Computed values

Bi₂FeAlO₆ (R3), +3% biaxial strain in (0001), no Poisson relaxation
functional: PBEsol0
remark: not the ground state
maximum local spin moment: 4.192 Bohr magnetons

HfNbTi₂O₈ (Cmm2), shear strain of +4.5% between the [100] and [001] directions
functional: GGA-PBEsol
maximum local spin moment: 0.221 Bohr magnetons
E(ε) − E(0): 8.214 meV atom⁻¹
shearing stress: 5.171 GPa

KCrS₂ (R-3m), -3.6% biaxial strain in (0001), no Poisson relaxation
functional: GGA-PBEsol
maximum local spin moment: 2.684 Bohr magnetons
E(ε) − E(0): 28.52 meV atom⁻¹
average in-plane normal stress (+ tensile, − compressive): -6.603 GPa
experiment: unstrained KCrS2 (R-3m): ordered moment 3.04 μB (for Cr, powder neutron diffraction)

LaCrO3 (R-3c)
functional: r²SCAN
maximum local spin moment: 2.709 Bohr magnetons
experiment: LaCrO3 (Pnma): ordered moment 2.49 μB (powder, for Cr, neutron diffraction)

NiCrPO₅ (C2/c)
functional: r²SCAN
maximum local spin moment: 2.820 Bohr magnetons

NiZnO2 (P1)
functional: GGA-PBE
remark: doubtful
maximum local spin moment: 1.397 Bohr magnetons

CoSO4 (Cmcm)
functional: GGA-PBE
maximum local spin moment: 2.488 Bohr magnetons
experiment: ordered moment 3.3 μB (CrVO4 type, for Co)

Rb₂InMnF₆ (P-3m1)
functional: r²SCAN
maximum local spin moment: 4.590 Bohr magnetons